Task: estimate the r²SCAN+D3(BJ) result for MgSnO2 [P4mm].
Answer: electron effective mass m* 0.50 m_e

Q: What does SevenNet-0 (machine-learned potential) give for SrVBi2 [I4/mmm] (-0.5% biaxial strain in the (001) plane)?
A: The E_strained − E_unstrained is 0.351 meV/atom and the average in-plane stress (σ_xx + σ_yy)/2 (tensile > 0) is -0.376 GPa.

Q: What does HSE06@PBE give for the barium lead hafnium oxide BaPbHf2O6 [No. 123]?
A: The calculated min. direct gap is 4.817 eV.

Q: What does PBE give for WMo [Cmmm]?
A: The density of states within about 0.2 eV of the Fermi energy is 0.541 states/eV per atom and the Fermi velocity averaged over the Fermi surface is 7.521 10⁵ m/s.

Task: estimate the PBEsol result for AsGaInN [No. 160] ((11-20)-plane biaxial strain: +1%).
Answer: cell volume per atom 19 A^3/atom

Q: What does PBE give for the Ag-In-Bi compound Ag4InBi [No. 187] (external pressure of 8 GPa)?
A: The cell volume per atom is 20 A^3/atom.

Q: What does r2SCAN give for MgHgSeTe [R3m] (-4.5% uniaxial strain along [1-100])?
A: The E_strained − E_unstrained is 8.334 meV/atom and the longitudinal stress in uniaxial tension (+) or compression (−) is -1.789 GPa.

Q: What does MS2 give for NbS4Sb [No. 187] ((0001)-plane biaxial strain: +1%)?
A: The calculated bandgap energy is 0.0 eV.

Task: estimate the PBEsol result for yttrium tantalate [No. 115] (remark: doubtful).
Answer: electron effective mass m* 0.66 m_e

Task: estimate the PBEsol result for Na2LiSbO4 [P-6m2] (+0.5% biaxial strain in the (0001) plane) (remark: without LO-TO splitting).
Answer: highest-frequency Γ mode without LO–TO splitting 790 cm^-1

Task: estimate the PBEsol result for Al5BSb6 [P3m1].
Answer: arithmetic mean of the Voigt and Reuss shear moduli 29.44 GPa, Young's modulus (Voigt–Reuss–Hill average) 75.37 GPa, single-crystal elastic constant C11 96.28 GPa, single-crystal elastic constant C12 38.10 GPa, single-crystal elastic constant C13 29.66 GPa and single-crystal elastic constant C33 128.3 GPa

Q: What does LDA give for C3Si3Sn2 [No. 156]?
A: The density of states within about 0.2 eV of the Fermi energy is 0.204 states/eV per atom.

Q: What does PBE give for the magnesium zinc oxide Mg5ZnO6 [No. 157] ([11-20]–[0001] shear strain: +0.75%)?
A: The electron effective mass m* is 0.33 m_e.

Q: What does LDA give for NbPtTe4 [P2/m]?
A: The density of states within about 0.2 eV of the Fermi energy is 0.655 states/eV per atom.

Task: estimate the PBE result for HfMo3N4 [P-3m1] (+2.25% shear strain between [1-100] and [0001]).
Answer: density of states within about 0.2 eV of the Fermi energy 0.364 states/eV per atom

Task: estimate the PBEsol result for the Pt-Ni-Cu-Al compound PtNi3Cu2Al4 [No. 156] ((10-10)-plane biaxial strain: +0.5%).
Answer: density of states within about 0.2 eV of the Fermi energy 0.515 states/eV per atom, E_strained − E_unstrained 0.474 meV/atom and average in-plane stress (σ_xx + σ_yy)/2 (tensile > 0) 1.178 GPa

Q: What does PBE give for the scandium indium nitride Sc3InN4 [No. 221] ((001)-plane biaxial strain: -1.6%)?
A: The direction-averaged hole mass m_h (harmonic mean) is 0.537 m_e, the E_strained − E_unstrained is 7.798 meV/atom and the average in-plane stress (σ_xx + σ_yy)/2 (tensile > 0) is -6.612 GPa.

Task: estimate the MACE-MPA-0 (machine-learned potential) result for Al5As3P2 [No. 119] (uniaxial strain ε = +2% along [100]).
Answer: cell volume per atom 22 A^3/atom

Q: What does PBEsol give for Ge3SnTe4 [No. 65]?
A: The cell volume per atom is 27 A^3/atom.

Q: What does rev-vdW-DF2 give for MoSe2Te2V [No. 156] (biaxially strained by +1.5% in the (0001) plane, cell otherwise fixed)?
A: The density of states within about 0.2 eV of the Fermi energy is 0.293 states/eV per atom, the electron spin polarization in an energy window around E_F is -43.92 %, the max. atomic spin moment m_s is 0.803 Bohr magnetons, the E_strained − E_unstrained is 5.181 meV/atom and the average in-plane stress (σ_xx + σ_yy)/2 (tensile > 0) is 2.371 GPa.

Experiment gives CuO (C2/c) a volume of 10.13 Å³/atom (diffraction).
Q: What does PBE+D3(BJ) give for cupric oxide [No. 186]?
A: The cell volume per atom is 11 A^3/atom.

Task: estimate the PBE result for CHf2N [No. 123].
Answer: single-crystal elastic constant C33 547.8 GPa and single-crystal elastic constant C44 176.4 GPa

Q: What does PET-OMAD-S (machine-learned potential) give for the mercury antimonide Hg3Sb2 [No. 224]?
A: The cell volume per atom is 31 A^3/atom.

Task: estimate the rSCAN result for the tungsten molybdenum nitride WMo3N2 [No. 115] (P-4m2 atomic arrangement with 50% mixed pairs).
Answer: density of states within about 0.4 eV of the Fermi energy 0.601 states/eV per atom

Q: What does PBE give for a sheet of NbSnS2Se2 (remark: doubtful)?
A: The E_vac − E_F is 5.3 eV.

Measurements on MgO (Fm-3m) find a volume of 9.34 Å³/atom (diffraction).
Task: estimate the PET-MAD-S 1.6 (machine-learned potential) result for magnesium oxide [No. 225].
Answer: cell volume per atom 9 A^3/atom

Experimentally, HfO2 (P21/c) has a highest zone-centre phonon of 773 cm⁻¹ (Raman scattering).
Task: estimate the r2SCAN result for hafnium oxide [No. 137] (remark: without LO-TO splitting).
Answer: highest-frequency Γ mode without LO–TO splitting 676 cm^-1

Q: What does optB86b-vdW give for a nanosheet of palladium tantalum niobium sulfide PdTaNbS6 (ε_biax = +4% in plane)?
A: The E_vac − E_F is 5.8 eV.

Task: estimate the PBE+U result for Ag2F6Mn2O [No. 227].
Answer: cell volume per atom 14 A^3/atom

As measured, Cu (Fm-3m) has a density of 8.92 g/cm³ (annealed) and a = 3.615 Å (diffraction).
Q: What does PBEsol give for Cu [Fm-3m]?
A: The D_calc is 9.307 g/cc, the average distance from each atom to its closest neighbor is 2.522 Å, the lattice parameter along the a axis is 3.566 Å and the ⟨d⟩ from the Cu site to its 12 NNs is 2.522 Å.

Q: What does LDA give for GaInN2 [P-4m2] (at 1.5 GPa)?
A: The minimum optical phonon frequency ω_min at the Γ point (imaginary modes negative) is 146.3 cm^-1.

Task: estimate the SevenNet-l3i5 (machine-learned potential) result for the rubidium tin fluoride RbSnF3 [No. 221] (remark: without LO-TO splitting).
Answer: highest-frequency Γ mode without LO–TO splitting 140 cm^-1